DFT results

Crystal & Symmetry & Case & measured & Theory & Mean atomic volume [Å^3/atom] \\
\hline
Lu$_2$Ni$_3$Si$_5$ & Ibam, no. 72 & [010] axis strained uniaxially by +1% & - & PET-OMat-S (machine-learned potential) & 14.7 \\
CO$_2$ & P6$_2$22, no. 180 & - & CO2 (Pa-3): volume 14.82 Å³/atom (150 K, diffraction) & DFT (LDA) & 8.0 \\
MoN & P6$_3$/mmc, no. 194 & +2% (0001) biaxial strain & unstrained MoN (P63mc): volume 10.01 Å³/atom (diffraction) & MACE-MPA-0 (machine-learned potential) & 10.2 \\
TiS & P63/mmc & - & volume 15.18 Å³/atom (diffraction) & DFT-PBEsol & 14.3 \\
Co$_6$HfZr$_2$Si$_6$ & C2/m, no. 12 & -1.6% (001) biaxial strain & - & DFT-PBEsol & 12.8 \\
NbW$_3$S$_8$ & P-6m2, no. 187 & at a pressure of 0.5 GPa & - & GFN1-xTB (tight binding) & 16.8 \\
AlMoN$_2$ & P-3m1, no. 164 & - & - & vdW-DF-C09 & 9.2 \\
TiMo & Pm-3m, no. 221 & - & - & PET-OMat-S (machine-learned potential) & 15.8 \\